Crystal, Space group, Case, experiment, Theory, Result
CrGeTe2, P-3m1, "(10-10) surface, 7.2 Å film", -, PBE, mean distance to the nearest neighbour 2.800 Å; distance between the film's outermost nuclei 6.082 Å; shortest distance between two atoms 2.761 Å
WS₂, "P6₃/mmc, hexagonal", "two-dimensional crystal, 1 monolayer", "WS2 (R3m): electron affinity 3.62 eV (film, 1 layer, inverse photoemission with UPS)", LDA, electron affinity 3.7 eV
In₃GaTe₄, "I422, tetragonal", -, -, PET-OMat-S (machine-learned potential), formation energy -0.3 eV/atom
MnFeNi2, P4/mmm, "Cu substituting for Ni, 25% Cu", -, PBEsol, density of states within about 0.4 eV of the Fermi level 1.144 states/eV per atom; spin polarisation near the Fermi level 9.83 %; net spin moment of the cell 10.72 μB; largest spin moment on one atom 2.603 μB